According to SevenNet-l3i5+D3(BJ) (machine-learned potential), MgZn3F8 [Immm] has an arithmetic mean of the Voigt and Reuss shear moduli of 35.78 GPa, a modulus of elasticity (Hill average) of 96.07 GPa, a highest phonon frequency at q = 0 for the cell used in the calculation of 499.8 1/cm, an energy of mixing ΔE_mix (reference states: MgF2 and ZnF2, both in space group P42/mnm) of 3.371 meV/atom, a ν_H of 0.343 and a longitudinal wave speed c_L in a polycrystal of 5.840 km s⁻¹.

According to HSE06+D3(BJ), ordered Mg0.5Zn0.5SnO3 [#146] has a computed largest E_g near the Fermi energy of 3.763 eV and a computed E_gap (HOMO-LUMO) of 3.763 eV.

At the DFT (PBE) level, a neutral Si-on-C antisite (site 2 of 3) in a sheet of PbSi3C3Sn (32-atom cell) (remark: doubtful) shows a near-Fermi-level density of states (DOS, window half-width ≈ 0.4 eV) of 0.174 states/eV per atom.

At the DFT (PBE) level, Si2C (1 0 0) [#44] (6.5 Å thin film) shows an ionization potential of 5.18 eV.

At the DFT (PBE) level, a Ga_Zn center in ordered Mg0.75Zn0.25O [#65] (1 in every 4 substituted) shows an energy of substitution of 1.44 eV.

At the BLYP level, a v_Mn^0 center in 4H-BaMnO3 (40 atoms/cell) (remark: not the ground state) shows a total spin magnetic moment of the cell of 17 Bohr magnetons and a largest on-site spin moment of 2.515 Bohr magnetons.

At the DFT (PBEsol) level, PtGe4 (1 0 1) [#125] (7.6 Å thin film) shows a near-Fermi-level density of states (DOS, window half-width ≈ 0.2 eV) of 0.300 states/eV per atom.

At the HSE06@PBE level, ordered In0.25Ga0.25Al0.5N [#6] shows a computed largest E_g near the Fermi energy of 3.075 eV and a computed E_gap (HOMO-LUMO) of 3.075 eV.

At the DFT (PBE) level, a neutral P interstitial in In3P2As [I-4m2] (30-atom cell) shows a total spin magnetic moment of the cell of 0.946 Bohr magnetons and a largest on-site spin moment of 0.146 Bohr magnetons.

At the DFT (PBE) level, Y3Al2 [#136] shows a near-Fermi-level density of states (DOS, window half-width ≈ 0.4 eV) of 1.191 states/eV per atom.

At the DFT-LDA level, AgIn (11-20) [#187] (4.8 Å thin film) shows a specific surface energy of 0.94 J m-2.

At the r2SCAN meta-GGA level, ordered Si0.5Ge0.5O2 [#20] shows an arithmetic mean of the Voigt and Reuss shear moduli of 32.72 GPa, a modulus of elasticity (Hill average) of 62.71 GPa and an energy of mixing ΔE_mix (reference states: SiO2 and GeO2, both in space group P41212) of 11.68 meV/atom.

According to DFT (PBEsol), a P_As center in Ga4As3N [#215] (1 in every 12 substituted) (remark: doubtful) has a near-Fermi-level density of states (DOS, window half-width ≈ 0.4 eV) of 0.099 states/eV per atom.

According to DFT (PBEsol), a (11-20) film of MgTe (about 9 Å thick) has an electron affinity of 3.27 eV.

According to RPBE, CoNiGeSi (0 1 0) [#11] (6.5 Å thin film) has a workfunction of 4.28 eV.

At the PBE+D3(BJ) level, an isolated sheet of AsI3 [#162] (number of layers: 3) shows an ionization potential of 6.04 eV.

At the DFT (PBE) level, the (001) surface of NiBi2 [C2/m] (10.9 Å film) shows a workfunction of 3.99 eV.

According to PBE+D3(BJ), TiSnS4 [#156] has a lattice parameter a of 3.530 Å and a lattice parameter c of 11.49 Å.

At the PBE0@PBE level, ordered Mg0.5Zn0.5Se (11-20) [#160] (6.1 Å thin film) shows a computed energy band gap of 3.97 eV.

At the DFT (PBEsol) level, a Sc_Zr center in a sheet of ZrSe2 (1 in every 12 substituted) shows a computed largest E_g near the Fermi energy of 0.735 eV and a computed E_gap (HOMO-LUMO) of 0.000 eV.

According to CHGNet 0.3.0 (machine-learned potential), rutile HfO2 (0 0 1) (6.4 Å thin film) has a specific surface energy of 1.26 J m-2.

At the DFT (PBEsol) level, a v_Ga^0 center (next to 9 Al and 3 Ga) in ordered Ga0.5Al0.5 [#6] (32 atoms/cell) shows a near-Fermi-level density of states (DOS, window half-width ≈ 0.4 eV) of 0.375 states/eV per atom.

At the DFT-LDA level, an isolated sheet of orthorhombic GeSe (1-layer) shows an electron affinity of 3.90 eV. Experimentally, GeSe (Pnma) has an electron affinity of 4.27 eV (ionisation energy less the band gap).

At the r2SCAN+SOC level, a (101) thin film of MoCo (approx. thickness: 8 Å, orientation: {111} (parent cubic basis), substitution: Rh for outermost Co) shows a near-Fermi-level density of states (DOS, window half-width ≈ 0.2 eV) of 0.996 states/eV per atom.

According to DFT-LDA, ThPd2H2 (11-20) [#191] (9.2 Å thin film) has a computed energy band gap of 0.00 eV.

At the r2SCAN meta-GGA level, FePtSb [#189] (remark: doubtful: it includes the strain energy of another functional's geometry) shows a formation energy per atom of 0.11 eV per atom.

According to DFT (PBE), a (100) thin film of TiO2 (roughly 9 Å in thickness, outermost O sites occupied by S) has an ionization potential of 6.26 eV.

At the DFT (PBEsol) level, orthorhombic perovskite NaTaO3 (0 0 1) [#62] (5.5 Å thin film) shows an ionization potential of 6.13 eV.

At the MACE-MPA-0+D3(BJ) (machine-learned potential) level, a Se_N center (site 4 of 8) in ordered Si1.5Ge1.5N4 [#9] (1 in every 16 substituted) shows an energy of substitution of 4.10 eV.

At the DFT (PBEsol) level, orthorhombic CaBr2 (0 0 1) (8.6 Å thin film) shows a computed smallest direct gap of 4.523 eV.

According to LAK, a Si_i^0 center in alpha-Si3N4 (28 atoms/cell) has a computed largest E_g near the Fermi energy of 2.029 eV and a computed E_gap (HOMO-LUMO) of 1.368 eV. Experimentally, undoped Si3N4 (P31c) has an optical gap of 5.6 eV (powder, diffuse reflectance edge).

According to DFT (PBE), the (100) surface of epsilon-Cu3Sn [Pmmn] (8.5 Å film) (remark: doubtful: it includes the strain energy of another functional's geometry) has a specific surface energy of 0.76 J m-2.